Calculated properties

r²SCAN run on Ti3WRu2 (P4/mmm) finished: ΔHf = -0.54 eV per atom
r2SCAN+SOC run on MgY2Ag (P4/mmm) (remark: doubtful: it includes the strain energy of another functional's geometry) finished: ΔHf = -0.23 eV per atom
LDA run on Ti2Si (P-62m) (remark: doubtful: it includes the strain energy of another functional's geometry) finished: ΔHf = -0.72 eV per atom
WC run on SnGe2SiSe8 (P2) (remark: doubtful: it includes the strain energy of another functional's geometry) finished: ΔHf = -0.27 eV per atom
HSE06 run on L10 AuCu (remark: doubtful: it includes the strain energy of another functional's geometry) finished: ΔHf = -0.09 eV per atom [observed: formation enthalpy = -18 kJ/mol (at 320 K, by liquid tin solution calorimetry)]
HSE06 run on ZrPtGa2 (Pnma) (remark: doubtful: it includes the strain energy of another functional's geometry) finished: ΔHf = -0.91 eV per atom
HSE06 run on TaAlB (Cmcm) (remark: doubtful: it includes the strain energy of another functional's geometry) finished: ΔHf = -0.59 eV per atom
PET-OMAD-S (machine-learned potential) run on TiMoSi4 (C2/m) finished: ΔHf = -0.48 eV per atom
r²SCAN run on MgAg3ZnGa (P2_1/m) finished: ΔHf = -0.05 eV per atom
PBEsol+SOC run on La2AlSi (Amm2) finished: ΔHf = -0.59 eV per atom
OFR2 run on Y4AgIn (P4/mmm) (remark: doubtful: it includes the strain energy of another functional's geometry) finished: ΔHf = -0.28 eV per atom
MACE-MPA-0 (machine-learned potential) run on VMoSi (P-62m) finished: ΔHf = -0.40 eV per atom
OFR2 run on V3W2Al (P4/mmm) (remark: doubtful: it includes the strain energy of another functional's geometry) finished: ΔHf = -0.14 eV per atom
HSE06 run on Mg3La3Pt2Pd (P-62m) (remark: doubtful: it includes the strain energy of another functional's geometry) finished: ΔHf = -0.92 eV per atom
r²SCAN run on La3V2N6 (I4/mmm) finished: ΔHf = -1.53 eV per atom
r2SCAN+SOC run on Ba2CdSb2 (Cmc2_1) (remark: doubtful: it includes the strain energy of another functional's geometry) finished: ΔHf = -1.09 eV per atom
LDA run on RhNiCu4 (P4/mmm) (remark: doubtful: it includes the strain energy of another functional's geometry) finished: ΔHf = 0.07 eV per atom
PET-OMat-S (machine-learned potential) run on Mg2Pd8Zn (P4/mmm) finished: ΔHf = -0.39 eV per atom
PBEsol+D3(BJ) run on Sr3Al2SnO9 (P-3m1) (remark: doubtful: it includes the strain energy of another functional's geometry) finished: ΔHf = -2.71 eV per atom
LAK run on Mg2Pd2Pt4B (I4/mmm) (remark: doubtful: it includes the strain energy of another functional's geometry) finished: ΔHf = -0.64 eV per atom
r2SCAN+rVV10 run on NiC2N2Se2 (C2/m) finished: ΔHf = 0.19 eV per atom
r²SCAN run on Nb2O5 (C2/m) finished: ΔHf = -2.83 eV per atom [observed: Nb2O5 (phase not stated): formation enthalpy = -1905 kJ/mol, or -2.821 eV/atom (298 K)]
PET-OMat-S (machine-learned potential) run on TiTa3Nb2Ge3 (R3) finished: ΔHf = 0.02 eV per atom
r²SCAN run on Ca2La2AlGaS8 (Pm) finished: ΔHf = -1.94 eV per atom
r²SCAN run on Hf2CSe (P6_3/mmc) finished: ΔHf = -1.34 eV per atom
HSE06 run on Ta2Pd (Fmmm) (remark: doubtful: it includes the strain energy of another functional's geometry) finished: ΔHf = -0.30 eV per atom
LAK run on InAlSeS (Pnma) (remark: doubtful: it includes the strain energy of another functional's geometry) finished: ΔHf = -0.86 eV per atom
PET-OMAD-S (machine-learned potential) run on Lu3Sc3Al2N (Fmm2) finished: ΔHf = -0.65 eV per atom
r2SCAN+rVV10 run on Ca2Ag (P-62m) (remark: doubtful: it includes the strain energy of another functional's geometry) finished: ΔHf = -0.19 eV per atom
rev-vdW-DF2 run on Mo4Ni3 (P6/mmm) (remark: doubtful: it includes the strain energy of another functional's geometry) finished: ΔHf = 0.01 eV per atom
HSE06 run on TiNiAl6 (C2) finished: ΔHf = -0.32 eV per atom
r²SCAN run on Lu2C3N6 (R32) finished: ΔHf = -0.93 eV per atom